Calculated properties

cubic perovskite SrMnO3 was studied in PBEsol (remark: not the ground state), where its cell volume per atom equals 11 A^3/atom. Measurements on SrMnO3 (P63/mmc) find a volume of 11.64 Å³/atom (diffraction).
LiPtO6Cl (P312, no. 149) was studied in r2SCAN, where its theoretical direct band gap equals 1.502 eV.
Within PBE, MgCu2ZnO4 (P3m1, no. 156) is found to have an electronic density of states near the Fermi level (within about 0.2 eV) of 0.755 states/eV per atom.
Within PBEsol, InAlP2 (P3m1) is found to have a vt (polycrystal) of 3.157 km/s and a Debye temperature derived from elastic moduli of 369.7 K.
Within r²SCAN+rVV10, InSb3Se6 (R3m, no. 160) is found to have a theoretical direct band gap of 0.239 eV.
CuBiF4 (R-3m, no. 166) was studied in PBE, where its heat of formation equals -1.8 eV atom⁻¹.
Within r2SCAN, CSiO4 (F-43m, no. 216) is found to have a theoretical band gap of 6.3 eV.
Within PBEsol, Pt10Zn3Sn3 (Amm2, no. 38) (-1.2% (100) biaxial strain) is found to have a longest Zn bond length in the first coordination shell of 3.103 angstrom and a (100) out-of-plane strain of 1.569 %.
RuRh (R-3m, no. 166) (-1.5% (11-20) biaxial strain) was studied in PBE (remark: doubtful), where its strain-induced change in total energy equals 12.82 meV/atom.
CsNaMnH6 (F-43m, no. 216) was studied in PBE, where its largest atomic spin magnetic moment equals 2.995 μB.
Within PET-OMat-S (machine-learned potential), WGeSi (Cm) is found to have a minimum optical phonon frequency ω_min at the Γ point (imaginary modes negative) of 86.91 1/cm.
Hf2ZrTiSe8 (I-4, no. 82) was studied in PBEsol (remark: doubtful: the gap is so narrow that the bands may be inverted), where its electron effective mass m* equals 1.12 m_e.
Within HSE06, In2AlN3 (P3m1, no. 156) is found to have a theoretical direct band gap of 1.384 eV.
Within PET-OMat-S (machine-learned potential), MgZnO2 (P3m1) (+3% biaxial strain in the (0001) plane, other dimensions held) is found to have a strain-induced change in total energy of 18.53 meV/atom and a mean in-plane normal stress in the tension-positive convention of 7.514 GPa.
Within r2SCAN, PbGeCSi (R3m) (at 16 GPa) is found to have an electronic density of states near the Fermi level (within about 0.2 eV) of 0.294 states/eV per atom and an average vF of 11.08 10⁵ m/s.
WRe3O12 (Pmm2, no. 25) (under uniaxial strain of -0.8% in the [100] direction) was studied in rVV10, where its a-axis length equals 3.745 angstrom, its cell parameter along the b axis equals 3.802 angstrom, its c-axis length equals 14.15 angstrom, its mass density equals 7.703 g/cm^3, its mean nearest-neighbour (NN) spacing equals 1.819 angstrom and its shortest W nearest-neighbour distance equals 1.714 angstrom.
Within PBE+U, Lu2CoSi4O12 (C2/m, no. 12) is found to have a largest atomic spin magnetic moment of 2.760 μB.
CrP2 (P6/mmm) was studied in PET-OMat-S (machine-learned potential) (remark: not the ground state), where its cell volume per atom equals 13 A^3/atom.
Within SevenNet-0 (machine-learned potential), a sheet of Sb2Se2Te (-3% in-plane biaxial strain) (remark: without LO-TO splitting) is found to have an ω_max(Γ) of 187 1/cm.
Sc4In3GaN8 (Pm, no. 6) was studied in r2SCAN, where its avg. NN distance at the Ga site (6 neighbors) equals 2.213 angstrom.
Mo6CaS8 (R-3, no. 148) (under uniaxial strain of +1.6% in the [0001] direction) was studied in PET-OMat-S (machine-learned potential), where its cell volume per atom equals 19 A^3/atom.
Within PBE, MgSnO3 (C2/m) is found to have a hole effective mass mh* harmonically averaged over directions of 3.146 m_e.
Within HSE06, B1 RbCl is found to have a theoretical band gap of 6.3 eV. As measured, it has a band gap of 8.2 eV (rocksalt, 80 K, direct, Γ15(3/2)-Γ1 interband threshold, optical absorption).
InAlN2 (P-6m2, no. 187) (at 16 gigapascals) was studied in r2SCAN, where its volume change equals -7.415 %.
Ag3AuV2O6 (Pc, no. 7) was studied in PBE+U, where its a-axis length equals 5.378 angstrom, its cell parameter along the b axis equals 6.310 angstrom, its c-axis length equals 10.62 angstrom and its lattice angle β of the conventional cell equals 113.2 °.
Hf2SnSiO8 (I-4m2, no. 119) (+1% (001) biaxial strain) was studied in r2SCAN, where its cell volume per atom equals 12 A^3/atom.
Within PBEsol, MgZnSiGeO6 (R3, no. 146) is found to have an electron effective mass m* of 0.31 m_e.
Within rev-vdW-DF2, ScBN2 (P-6m2, no. 187) is found to have a mass density of 2.292 g/cm^3, a mean nearest-neighbour (NN) spacing of 1.828 angstrom, an a-axis length of 3.165 angstrom, a c-axis length of 6.993 angstrom and an avg. NN distance at the Sc site (3 neighbors) of 1.828 angstrom.
ellisite (Tl3AsS3) (R3m, no. 160) (at 4 gigapascals) was studied in r2SCAN, where its a-axis length equals 9.303 angstrom, its c-axis length equals 6.812 angstrom, its mass density equals 7.651 g/cm^3, its mean nearest-neighbour (NN) spacing equals 2.567 angstrom, its shortest S nearest-neighbour distance equals 2.242 angstrom and its longest S bond length in the first coordination shell equals 2.242 angstrom. Experiment gives Tl3AsS3 (R3m) at ambient pressure a = 9.571, c = 6.989 Å (single crystal, single-crystal diffraction). Experiment gives Tl3AsS3 (ellisite, R3m) at ambient pressure a density of 7.1 g/cm³ (synthetic).
Within MACE-MPA-0 (machine-learned potential), MgCd2ZnO4 (P3m1) (-1.5% biaxial strain in the (11-20) plane) is found to have a cell volume per atom of 14 A^3/atom.
PbSnO2 (P4mm, no. 99) was studied in HSE06@PBE, where its theoretical band gap equals 1.2 eV.
NaGaTe2 (P4/mmm) was studied in MACE-MPA-0 (machine-learned potential), where its heat of formation equals -0.3 eV atom⁻¹.